Calculations on TmNiIn3Al [I4mm] with DFT (PBE) yield an energy of formation of -0.3 eV/atom.
With r2SCAN meta-GGA, we obtain for LaNiGa2 [Cmmm] (3 GPa) a volume of 19 Å³/atom.
With GW (G₀W₀@PBE), we obtain for hafnium silicate [I-4m2] a calculated smallest direct gap of 6.096 eV.
Calculations on ordered YRe2Si0.5Ge0.5C [Amm2] (ε_biax = +0.8% in the (001) plane) with DFT (PBEsol) yield a density of states within about 0.2 eV of the Fermi level of 0.477 states/eV per atom, an energy relative to the unstrained cell of 1.973 meV/atom and a mean in-plane stress, positive in tension of 2.610 GPa.
With DFT (PBEsol), we obtain for lithium calcium germanate [I-42m] (ε_biax = -1% in the (001) plane) a static permittivity of 10.
With rev-vdW-DF2, we obtain for ordered W0.5Mo0.5S0.25Te1.75 [Pm] a lattice constant a of 6.036 Å, a lattice constant b of 3.489 Å, a lattice constant c of 14.01 Å, a density of 8.358 g/cm³, a mean distance to the nearest neighbour of 2.652 Å and a β of the conventional cell of 90.15 °.
With rev-vdW-DF2, we obtain for ordered Sn0.25Ge0.75Se0.75Te0.25 [Pm] a volume of 26 Å³/atom.
With DFT (PBEsol), we obtain for SrTiPt2Ga2 [Imm2] (0.5 GPa) a density of states within about 0.2 eV of the Fermi level of 0.691 states/eV per atom.
With DFT (PBEsol), we obtain for Fe2MnPd3Ni2 [Amm2] (remark: not the ground state) a net moment of 1.5 μB/atom.
Calculations on ordered Ge0.5Si0.5O2 [Cmmm] (+2.4% uniaxial deformation along [001]) with PBEsol+D3(BJ) yield a calculated band gap of 2.7 eV.
With r2SCAN meta-GGA, we obtain for Li2FeO3 [Cmc2_1] a largest spin moment on one atom of 3.054 μB.
With DFT-LDA, we obtain for ordered Cu2Sn0.5Si0.5O4 [P2/m] (+3% biaxial strain parallel to (001), zero out-of-plane strain) (remark: doubtful: the average over energy may be far from the value at the Fermi level itself, and can even change the other way) a density of states within about 0.4 eV of the Fermi level of 0.585 states/eV per atom.
With DFT (PBEsol), we obtain for a sheet of TaWS4 a work function of 5.9 eV.
Calculations on ordered Si0.5Ge0.5 [P3m1] (1 GPa) with GW (G₀W₀@PBEsol) yield a calculated band gap of 0.8 eV. In experiments on Si0.5Ge0.5 (alloy, amorphous), the optical gap is 1.43 eV (film, hydrogenated a-Si,Ge:H, about 50 at.% Ge, magnetron sputtered, Tauc plot).
With DFT (PBE), we obtain for cubic boron phosphide (+1.5% uniaxial deformation along [111]) a lowest optical phonon at the zone centre (negative if imaginary) of 777.0 cm⁻¹.
Calculations on CoNiGeSi [P2_1/m] with PET-OMat-S (machine-learned potential) yield a volume of 13 Å³/atom.
Calculations on Li2Sr2CTe [Pmn2_1] (-1.6% uniaxial deformation along [100]) with PET-OMat-S (machine-learned potential) yield a volume of 23 Å³/atom.
Calculations on MoSi7C8 [R3m] (+0.5% uniaxial strain along [0001]) with r2SCAN meta-GGA yield a mean transverse strain of -0.054 %.
With vdW-DF-cx, we obtain for AgCuPdSn [Pm] an energy of formation of -0.1 eV/atom.
Calculations on gallium(II) sulfide [R-3m] with PBE+D3(BJ) yield a volume of 22 Å³/atom. When GaS (P63/mmc) is measured, the volume is 21.57 Å³/atom (diffraction).
Calculations on Li2SrGeS4 [I-42m] with GLLB-SC yield a hole mass (harmonic mean over directions) of 0.829 m_e.
Calculations on W3ZrO8 [P2/m] with DFT (PBE) yield a bulk modulus of 251 GPa.
With PET-OMAD-S (machine-learned potential), we obtain for AgPb2Sn2 [Ccc2] a volume of 27 Å³/atom.
Calculations on CsNaMnO2 [Cccm] with PBE+U yield a volume of 18 Å³/atom.